Calculated properties

Mo3N2 in P63/mmc by r2SCAN -> volume 11.3 Å^3/atom
MgTe (magnesium telluride) in P42/mnm by r²SCAN+rVV10 -> volume 34.8 Å^3/atom [lab value: MgTe (P63mc): volume 33.00 Å³/atom (diffraction)]